Computed values

When rocksalt scandium mononitride (ε_[001] = +2%, uniaxial) is calculated with AM05, the volume is 11.3 Å³/atom. Measurements on unstrained ScN (Fm-3m) find a volume of 11.46 Å³/atom (diffraction).
We ran GGA-PBE on MnP-type NiSi in Pnma (-2.4% biaxial strain in the (001) plane) and found that its density of states within about 0.2 eV of the Fermi level is 0.289 states/eV per atom.